compound; symmetry; case; lab value; method; remark; result
SiGe₃O₈; P2, no. 3; -; -; r²SCAN; -; energy of mixing from GeO2 and SiO2 in the Pbcn structure 12.37 meV/atom
wurtzite InSb; P63mc; (10-10) surface, 4.0 Å film; InSb (F-43m): electron affinity = 4.59 eV; r²SCAN; -; electron affinity 3.58 eV
SrBiO₂Cl; Cmcm, no. 63; (100)-oriented surface, 8.5 Å thick; -; PBE+D3(BJ); doubtful: it includes the strain energy of another functional's geometry; surface energy 1.17 J/m2
MgO (magnesia); -; (110)-oriented surface, 4.5 Å thick; bulk MgO (Fm-3m): band gap = 7.77 eV; HSEsol; -; theoretical smallest direct gap 2.593 eV
1T-nickel ditelluride; P3̄m1, no. 164; (101̄0)-oriented surface, 6.7 Å thick; NiTe2 (P-3m1): work function = 4.5 eV (single crystal, (0001) face, 300 K, low-energy cutoff in two-photon photoemission); PBEsol; -; work function 4.95 eV
CaMgS₂; R3̄m, no. 166; (101̄0)-oriented surface, 5.6 Å thick; -; PBE; -; ionization potential 4.64 eV
CsRbGa₂S₄; C2, no. 5; (100)-oriented surface, 10.6 Å thick; -; SevenNet-0+D3(BJ) (machine-learned potential); -; surface energy 0.32 J/m2
SnSSe; P6₃mc, no. 186; freestanding sheet, 2 layers thick; -; LDA; doubtful; ionization potential 6.76 eV